First-principles data

crystal; space group; functional; mean atomic volume [A^3/atom]; experiment
As16Te3; #166; r2SCAN+rVV10; 23.4; -
VCoNi2; #119; DFT (r2SCAN); 11.0; -
La2Cu4AsP3; #115; DFT (r2SCAN); 17.2; -
La2Co2P2N; #12; DFT (r2SCAN); 16.9; -
Mo4Ni2C; #227; DFT (r2SCAN); 12.7; -
La3Tl5; Cmcm; DFT (r2SCAN); 30.2; -
Ba2SnSbP; #11; r2SCAN+rVV10; 37.3; -
MgMnF4; #15; r2SCAN+U; 11.4; -
Ce6IrBr10; #2; r2SCAN+U; 36.1; -
Sr3YbI8; Cm; r2SCAN+rVV10; 41.5; -
TlRa2SbO6; #225; DFT (r2SCAN); 15.4; -
CsHgRuBr6; #5; r2SCAN+rVV10; 36.7; -
La2ScMg; #99; DFT (r2SCAN); 31.0; -
Ba2BiCuS5; #36; r2SCAN+rVV10; 26.0; -
K3Tm3US8; #166; r2SCAN+rVV10; 26.5; -
RbPt2Te3; #166; r2SCAN+rVV10; 30.6; -
Pt3As2; #15; DFT (r2SCAN); 17.1; -
LiNH2SO3; #29; DFT (r2SCAN); 10.6; volume = 10.58 Å³/atom (diffraction)
ScMg2In4; Cmmm; DFT (r2SCAN); 24.4; -
LaPtCu2; #160; DFT (r2SCAN); 19.5; -
Cs6AuI2Br3; #12; r2SCAN+rVV10; 50.0; -
Rb4SnSiTe6; #1; r2SCAN+rVV10; 41.3; -
C7H10N2O2; #2; r2SCAN+rVV10; 8.3; volume = 9.67 Å³/atom (293 K, diffraction)
Cs2NaNbOF5; I4mm; DFT (r2SCAN); 17.5; -
BaGa2Te4; I422; r2SCAN+rVV10; 34.8; -
Hf3Au4; #139; DFT (r2SCAN); 18.9; -
VCrRu; Amm2; DFT (r2SCAN); 13.2; -
PuPtH6; #166; DFT (r2SCAN); 9.4; -
KCu2F8; I422; DFT (r2SCAN); 15.9; -
Ag8In3; #12; DFT (r2SCAN); 18.5; -
Pd6AlSn; #123; DFT (r2SCAN); 15.3; -
SrRhP; P21/c; DFT (r2SCAN); 21.6; -